Computed values

| compound | space group | measured | method | calculated band gap E$_{g}$ [eV] |
|---|---|---|---|---|
| CoHfSnO6 | Pna21 | - | r2SCAN+U+rVV10 | 1.33 |
| MgSiO2(CO3) | Pc | - | r2SCAN+rVV10 | 5.91 |
| AlTiS3 | R32 | - | r2SCAN+rVV10 | 0.00 |
| AcSbS3 | P21/c | - | r2SCAN+rVV10 | 1.62 |
| orthorhombic Al$_{2}$MgN$_{4}$Si | Pmn2$_{1}$ | - | DFT-HSE06 | 5.69 |
| orthorhombic CoMnNb$_{2}$Si$_{2}$ | Pmc2$_{1}$ | - | DFT-r2SCAN | 0.00 |
| BiFe2O5 | Pbam | - | r2SCAN+U | 0.00 |
| monoclinic BiCsHg | P2$_{1}$/m | - | DFT-HSE06 | 0.99 |
| monoclinic CoFO$_{2}$Sr | P2$_{1}$/m | - | DFT-HSE06 | 3.30 |
| Sc4Ge4NO2F27 | P1 | - | r2SCAN+rVV10 | 2.15 |
| monoclinic Ni$_{2}$O$_{5}$Y$_{2}$ | C2/m | - | r2SCAN+U | 3.32 |
| LiBO2 | Cc | LiBO2 (P21/c): optical gap = 7.56 eV (vacuum-UV transmission cutoff) | GW (G₀W₀@r2SCAN) | 11.77 |